First-principles data

Ca<sub>3</sub>MgPAsI<sub>2</sub> in #6 | DFT (LDA) | volume 27.2 Å3/atom
ordered In<sub>0.5</sub>Al<sub>0.5</sub>Sb in #59 | MACE-MPA-0 (machine-learned potential) | volume 25.9 Å3/atom
AuGaS<sub>2</sub> in #122 | DFT-PBEsol | volume 21.2 Å3/atom
Mg<sub>2</sub>Cd<sub>2</sub>Hg<sub>2</sub>TeS<sub>5</sub> in #5, uniaxially strained by +1.5% along [010] | DFT-PBEsol | volume 25.7 Å3/atom
WC-type niobium nitride, ε<sub>biax</sub> = -1% in the (10-10) plane | DFT-PBEsol | volume 10.5 Å3/atom [observed: unstrained NbN (P-6m2): volume = 10.44 Å³/atom (diffraction)]
ordered In<sub>0.2</sub>Ga<sub>0.8</sub>Sb in #160, P = 4.5 GPa | DFT-PBEsol | volume 27.5 Å3/atom
Cs<sub>5</sub>AgI<sub>4</sub> in #139 | PET-MAD-S 1.6 (machine-learned potential) | volume 57.9 Å3/atom
ScZrGa<sub>4</sub> in #216 | DFT (LDA) | volume 16.4 Å3/atom
MgHfZn in #129 | DFT-r2SCAN | volume 19.2 Å3/atom
AgCuHgGeS4 in I-4 | DFT-r2SCAN | volume 21.4 Å3/atom
Fr<sub>2</sub>CsCuF<sub>6</sub> in #225 | DFT-PBEsol | volume 20.5 Å3/atom
Sn<sub>2</sub>GeSi<sub>2</sub>C in #8 | r²SCAN+D3(BJ)-ATM | volume 20.8 Å3/atom